PET-OMat-S+D3(BJ) (machine-learned potential) run on MoSSe (Pnnm, no. 58) finished: V/N = 18.6 Å3/atom
r²SCAN+rVV10 run on Pt₆MoCr (P6̄m2, no. 187) finished: V/N = 14.9 Å3/atom
MACE-MPA-0 (machine-learned potential) run on orthorhombic silver indium sulfide finished: V/N = 25.5 Å3/atom; vs measured: volume 24.22 Å³/atom (diffraction)
PBEsol run on Zr₃Hf₃C₂P₂ (Cm, no. 8) finished: V/N = 15.9 Å3/atom
r²SCAN run on Ni₂Zr₂Sc (P4/mbm, no. 127) finished: V/N = 17.7 Å3/atom
PET-OMat-S (machine-learned potential) run on ZnCdMgSe₃ (Imm2, no. 44) finished: V/N = 26.7 Å3/atom
r²SCAN+D3(BJ) run on NpOI (P4/nmm, no. 129) finished: V/N = 24.7 Å3/atom; vs measured: volume 25.14 Å³/atom (diffraction)
PBEsol run on Al₅AuRu₄ (P4/mmm, no. 123) finished: V/N = 13.7 Å3/atom
r²SCAN run on In4AlP2Sb3 (Cm) finished: V/N = 29.8 Å3/atom
r²SCAN run on HfSc₄N₄ (I4/m, no. 87) finished: V/N = 12.9 Å3/atom
HSE12 run on Mg₆Te₅Se (C2/m, no. 12) finished: V/N = 25.1 Å3/atom
PET-OMat-S (machine-learned potential) run on Zr2NiCu (P21/m) finished: V/N = 17.2 Å3/atom
r²SCAN run on AuCu4Mg4 (I4/mmm) finished: V/N = 15.4 Å3/atom
SevenNet-l3i5+D3(BJ) (machine-learned potential) run on orthorhombic gadolinium scandate finished: V/N = 12.5 Å3/atom; vs measured: volume 12.47 Å³/atom (diffraction)
PET-OMAD-S (machine-learned potential) run on SnAu₄SiSb₂ (Imma, no. 74) finished: V/N = 21.2 Å3/atom
PBEsol run on Mg3SnSSe3 (Cm) finished: V/N = 21.2 Å3/atom
r²SCAN run on IrCoSb₂O₈ (P1̄, no. 2) finished: V/N = 11.2 Å3/atom
MACE-MPA-0 (machine-learned potential) run on Pb3Sn2SeTe4 (I4/mmm) finished: V/N = 33.3 Å3/atom
HSE06 run on Zn₂Ge₃O₈ (C2/m, no. 12) finished: V/N = 10.4 Å3/atom; vs measured: Zn2Ge3O8 (P4332): volume 10.65 Å³/atom (diffraction)
r²SCAN run on Ga₆NSbP₂As₂ (Pm, no. 6) finished: V/N = 20.7 Å3/atom
HSE06 run on MoVSi₄ (Cmme, no. 67) finished: V/N = 12.9 Å3/atom
N12 run on Al₂Sc₃Lu₃N (Fmm2, no. 42) finished: V/N = 20.6 Å3/atom
PBEsol run on Au₃Ba₂ (R3̄m, no. 166) finished: V/N = 30.4 Å3/atom
PET-MAD-S 1.6 (machine-learned potential) run on LiFrTe (P4/nmm, no. 129) finished: V/N = 36.4 Å3/atom